DFT-r2SCAN gives TiAl3-type Pt3V (biaxially strained by -1.5% in the (100) plane) a net magnetization of 0.25 μB per atom. Experimentally, unstrained Pt3V (I4/mmm) has a saturation moment per atom of 0.025 μB (4.2 K, high-field magnetization to 150 kOe).
WC predicts that ScAl6GaN8 (P3m1) has a calculated band-gap energy of 2.85 eV.
PET-OMAD-S (machine-learned potential) predicts that Ti4C3Pb (R-3m) has a mean atomic volume of 12.6 Å^3/atom.
DFT-r2SCAN gives Ag4Ni3Co (R3m) (remark: doubtful) a ΔHf of 0.30 eV atom⁻¹.
SCAN gives GaAuSe2 (Ibam) an average electron effective mass of 0.16 mₑ.
PET-MAD-S 1.6 (machine-learned potential) gives SnCdPb2Se4 (R3m) a ΔHf of -0.60 eV atom⁻¹.
DFT-r2SCAN predicts that Zn2CaCs2S4 (C2/m) (remark: doubtful) has a harmonic mean of the directional hole effective masses of 0.887 mₑ.
DFT-r2SCAN predicts that AlPd3 (Pm-3m) (keeping the Pd3Sn lattice) has a mean nearest-neighbour (NN) spacing of 2.834 Å and an avg. NN distance at the Al site (12 neighbors) of 2.834 Å.
RPA@r²SCAN predicts that AlNb2TiC3 (R3m) (remark: doubtful: it includes the strain energy of another functional's geometry) has a ΔHf of -0.39 eV atom⁻¹.
BEEF-vdW predicts that MoV2NiO6 (R3) (remark: not the ground state) has a density of electronic states g(E) within roughly 0.2 eV on either side of the Fermi level of 0.682 states/eV per atom, a degree of spin polarisation around EF of 23.44 % and a max. atomic spin moment ms of 1.283 Bohr magnetons.
DFT-PBEsol gives PtCrF6 (P-1) a bulk modulus of 43 GPa.
DFT-PBEsol predicts that CuPt5 (P-62m) (remark: without LO-TO splitting) has a highest Γ-point phonon frequency of 190 cm^-1.
DFT-PBEsol gives YLaSiN2O2 (P3m1) (keeping the LaYCN2O2 lattice) (remark: doubtful) a harmonic mean of the directional hole effective masses of 1.925 mₑ.
r²SCAN+rVV10 predicts that Zn3Pd2Y (P6/mmm) has a density of electronic states g(E) within roughly 0.2 eV on either side of the Fermi level of 0.514 states/eV per atom.
DFT-r2SCAN predicts that CuZrSi (P63/mmc) has a density of electronic states g(E) within roughly 0.2 eV on either side of the Fermi level of 0.450 states/eV per atom.
WC predicts that Ba2Li6In (P-3m1) has a mean atomic volume of 28.0 Å^3/atom.
HSE06+D3(BJ) gives C12H8AuN5O3 (C2) (biaxially strained by +0.75% in the (001) plane) a calculated minimum direct energy gap of 2.397 eV and a harmonic mean of the directional hole effective masses of 1.528 mₑ.
DFT-PBEsol gives Cu4Ti3 (I4/mmm) (biaxially strained by +1.2% in the (001) plane) (remark: doubtful) an average in-plane normal stress (+ tensile, − compressive) of 2.693 GPa.
DFT-PBEsol predicts that ordered HfMo0.5W0.5O5 (Pm) (+1% biaxial strain in (001), no Poisson relaxation) has an energy difference ΔE with respect to the unstrained lattice of 2.884 meV atom⁻¹ and an average in-plane normal stress (+ tensile, − compressive) of 3.986 GPa.
DFT-r2SCAN predicts that Cs2IrF6 (cesium hexafluoroiridate(IV)) (P-3m1) has a bulk modulus of 26 GPa.
HISS gives C6H7NTe3 (P21/m) a calculated minimum direct energy gap of 1.066 eV and a harmonic mean of the directional hole effective masses of 0.740 mₑ.
DFT-r2SCAN gives InNiPd2 (P4/mmm) a ΔHf of -0.31 eV atom⁻¹.
MACE-MPA-0 (machine-learned potential) predicts that ZrFeBC (P4/nmm) (remark: not the ground state) has a ΔHf of -0.53 eV atom⁻¹.
r²SCAN+D3(BJ) gives C2H4N2S2 (P21/c) (1 GPa) a mean atomic volume of 11.3 Å^3/atom.